Calculated properties

vdW-DF-C09 run on cupric iodide, atomically thin sheet finished: work function = 5.41 eV
HSE06 run on vacancy-ordered double perovskite rubidium hexachlorostannate, uniaxial strain ∥ [110]: -1.5% finished: calculated smallest direct gap = 3.796 eV; vs expt.: unstrained Rb2SnCl6 (Fm-3m): optical gap 4.42 eV (powder, diffuse reflectance)
r2SCAN run on LiK5S6 (Amm2, no. 38) finished: hole mass (harmonic mean over directions) = 2.189 m_e
PBEsol run on Sb2GaP2As (P3m1, no. 156), in the In2GaP2As lattice finished: mean distance to the nearest neighbour = 2.432 Å, mean distance from the Sb site to its 4 nearest neighbours = 2.596 Å
SCAN run on CuSe (Fm-3m) (remark: doubtful: it includes the strain energy of another functional's geometry) finished: energy relative to the P63/mmc structure = 75.85 meV/atom
PBE run on CoNiAl2 (Cmcm), +1% biaxial strain in the (001) plane finished: lattice constant a = 5.749 Å, lattice constant b = 8.260 Å, lattice constant c = 4.062 Å, density = 5.909 g/cm³, mean distance to the nearest neighbour = 2.485 Å, shortest distance from Al to its first shell of neighbours = 2.484 Å
B3LYP run on Zn2HgSeTe2 (P3m1, no. 156), at 6 GPa finished: calculated smallest direct gap = 0.975 eV
PBEsol run on Mg2Cd3Zn3O8 (P3m1), +2.4% uniaxial strain along [0001] finished: volume = 13.5 Å³/atom